## CaMgLi in I4mm
SCAN results
DOS within ~0.2 eV of E_F: 0.623 states/eV per atom
mean Fermi velocity ⟨v_F⟩: 4.989 10⁵ m/s

## TaRhNi in P63/mmc
LDA+SOC results
remark: doubtful
DOS within ~0.2 eV of E_F: 0.462 states/eV per atom

## YCo4Ga in F-43m
DFT-r2SCAN results
DOS within ~0.2 eV of E_F: 1.098 states/eV per atom
spin polarization around the Fermi energy: -49.12 %
largest atomic spin magnetic moment: 1.834 Bohr magnetons
observed: YCo4Ga (alloy, P6/mmm): ordered moment 1 μB (for Co, 293 K, neutron powder diffraction)

## TiAg5 in P4/mmm
r²SCAN+rVV10 results
remark: doubtful: a missing or small moment may come from starting with too little spin, or none
DOS within ~0.2 eV of E_F: 0.660 states/eV per atom

## ZrTiTe4 in P2/m, +2.4% biaxial strain in the (100) plane
LDA+SOC results
DOS within ~0.2 eV of E_F: 0.443 states/eV per atom

## Mo2Ru3Al in P4/mmm
rev-vdW-DF2 results
DOS within ~0.2 eV of E_F: 0.915 states/eV per atom

## V2Al3 in P4/m
DFT-PBEsol results
DOS within ~0.2 eV of E_F: 0.693 states/eV per atom
Voigt–Reuss–Hill shear modulus: 79.99 GPa
isotropic Young's modulus in the Voigt–Reuss–Hill (VRH) scheme: 201.9 GPa
c11: 234.9 GPa
c12: 78.54 GPa
c13: 113.4 GPa

## ReInAl2 in I4/mmm, on the lattice of MnInAl2
DFT-PBEsol results
DOS within ~0.2 eV of E_F: 0.629 states/eV per atom
mean Fermi velocity ⟨v_F⟩: 3.376 10⁵ m/s

## Cd5S3Se2 in R-3m
WC results
DOS within ~0.2 eV of E_F: 0.127 states/eV per atom

## Ti3MoIr2 in Cmmm, +1% biaxial strain in the (001) plane
BLYP results
DOS within ~0.2 eV of E_F: 0.481 states/eV per atom
E_strain: 2.779 meV atom⁻¹
average in-plane normal stress (+ tensile, − compressive): 2.802 GPa

## GeSi6C in P3m1, +0.5% biaxial strain in the (0001) plane
DFT-HSE06 results
DOS within ~0.2 eV of E_F: 0.028 states/eV per atom
E_strain: 0.652 meV atom⁻¹
average in-plane normal stress (+ tensile, − compressive): 1.161 GPa

## fluorite-type NiSi2, +3.6% biaxial strain in the (111) plane
GAM results
DOS within ~0.2 eV of E_F: 0.324 states/eV per atom
mean Fermi velocity ⟨v_F⟩: 6.550 10⁵ m/s
orientationally averaged unscreened plasma frequency: 5.723 eV
Drude plasma frequency for light polarized in the basal plane: 5.839 eV
Drude plasma energy ħω_p along the c axis: 5.484 eV
orientationally averaged ρλ figure of merit: 11.81 10⁻¹⁶ Ω m²
observed: unstrained NiSi2 (Fm-3m): plasma energy 4.6 eV (Drude fit to optical constants)